PbCu2O2 (C2/c): calculated and measured properties

Band gap
- calculated, PBE0: 2.44 eV
- calculated, PBEsol: 0.46 eV
- calculated, r2SCAN: 0.85 eV
- calculated, r2SCAN0: 2.69 eV
- calculated, r2SCAN, corrected for spin-orbit coupling: 0.75 eV
- calculated, PBE+U: 1.08 eV
- calculated, an optimally tuned hybrid with spin-orbit coupling, on the r2SCAN structure: 1.70 eV
- calculated, r2SCAN+D3: 0.79 eV
- calculated, mBJ: 0.56 eV
- calculated, HSE06 with spin-orbit coupling, on the r2SCAN structure: 1.47 eV
- calculated, LDA: 0.43 eV
- calculated, optB88-vdW: 0.69 eV
- calculated, r2SCAN+U+rVV10: 1.13 eV
- calculated, PBE: 0.67 eV
- expt.: 1.7 eV (powder, optical measurement)

Volume
- calculated, PBE: 15.77 Å³/atom
- calculated, rVV10: 15.77 Å³/atom
- calculated, r2SCAN+U: 15.1 Å³/atom
- calculated, PET-OMat-S (machine-learned potential): 15.52 Å³/atom
- calculated, HSE06: 15.53 Å³/atom
- calculated, vdW-DF-cx: 14.73 Å³/atom
- calculated, HSEsol: 14.71 Å³/atom
- calculated, vdW-DF2: 17.45 Å³/atom
- calculated, LAK: 16.49 Å³/atom
- calculated, BEEF-vdW: 16.34 Å³/atom
- calculated, AM05: 14.83 Å³/atom
- calculated, MACE-MPA-0 (machine-learned potential): 15.65 Å³/atom
- calculated, PBE0: 15.51 Å³/atom
- calculated, SevenNet-0 (machine-learned potential): 15.49 Å³/atom
- expt.: 15.08 Å³/atom (diffraction)